First-principles data

At the DFT-PBEsol level, Al3 As1 Ga2 Sb4 (space group Cm, monoclinic) (under uniaxial strain of +2% in the [010] direction, other dimensions fixed) shows a calculated smallest direct gap of 0.325 eV. At the DFT-r2SCAN level, Ba2SrCl6 (space group P-62m) shows an elastic Debye temperature of 239.1 K. At the DFT-PBEsol level, InGaSe2 (space group P42/m) shows a refractive index at 193 nm of 1.501, an extinction coefficient at 193 nm of 1.801 and a long-wavelength refractive index (mean over directions) of 2.705. At the vdW-DF2 level, S1 Se2 Y2 (space group R3m, rhombohedral) shows a hole mass (harmonic mean over directions) of 1.111 m_e, a shear modulus (Hill average) of 13.83 GPa, a Young's modulus (Hill average) of 35.72 GPa, an elastic constant C11 of 82.52 GPa and an elastic constant C12 of 24.99 GPa. At the DFT (LDA) level, Cu2 Si2 Zn1 (space group C2/m, monoclinic) ((001) plane strained biaxially by -2%) shows a calculated band gap of 0.00 eV. According to GW (G₀W₀@r2SCAN), Cd1 Ge1 Rb2 Se4 (space group I-4, tetragonal) has a calculated band gap of 3.00 eV. At the DFT-PBEsol level, Co2 Mo1 Pt1 (space group I4/mmm, tetragonal) (pressure: 7.5 GPa) shows a density of states within about 0.4 eV of the Fermi level of 1.165 states/eV per atom and a largest spin moment on one atom of 0.777 μB. In experiments on B1 Pd2 (Pnnm), the volume is 12.47 Å³/atom (diffraction). At the MS-B86bl level, B1 Pd2 (space group I4/mcm, tetragonal) shows a volume of 11.6 Å³ per atom. According to DFT-PBEsol, Ba2 Cu1 Fe1 O3 S1 (space group P4/nmm, tetragonal) (-3.6% biaxial strain parallel to (100), zero out-of-plane strain) has a density of states within about 0.4 eV of the Fermi level of 0.356 states/eV per atom, a spin polarisation near the Fermi level of -64.96 %, a largest spin moment on one atom of 3.364 μB, an energy relative to the unstrained cell of 28.32 meV/atom and a mean in-plane stress, positive in tension of -8.559 GPa. According to MACE-MPA-0 (machine-learned potential), HgSnBi2 (space group Fm-3m) has an energy of formation of 0.09 eV per atom. At the SOGGA level, Cd1 Hg3 S1 Te3 (space group Pmm2, orthorhombic) (remark: doubtful: it includes the strain energy of another functional's geometry) shows an energy of formation of -0.18 eV per atom. According to TASK, Au1 Br4 Cl2 Cs2 Cu1 (space group I4/mmm, tetragonal) (-2% [100] uniaxial strain) has a mean electron mass of 0.36 electron masses. When O1 V1 (face-centred cubic, NaCl type, Fm-3m) is measured, the formation enthalpy is -432 kJ/mol (298 K). According to DFT-PBEsol, O1 V1 (space group I-4m2, tetragonal) has an energy of formation of -1.65 eV per atom. At the r2SCAN+D3(BJ) level, AuBF5 (space group P4/n) shows a volume of 12.8 Å³ per atom. According to vdW-DF3-opt2, Br1 In1 Se1 (space group P6<sub>3</sub>mc, hexagonal) (remark: without LO-TO splitting) has a top optical phonon of 209 cm⁻¹. At the DFT-r2SCAN level, RbRhS2 (space group R3m) (on the lattice of CsRhS2) shows a shear modulus (Hill average) of 31.31 GPa, a Young's modulus (Hill average) of 78.15 GPa, an elastic constant C11 of 117.2 GPa, an elastic constant C12 of 35.63 GPa and an elastic constant C13 of 21.70 GPa.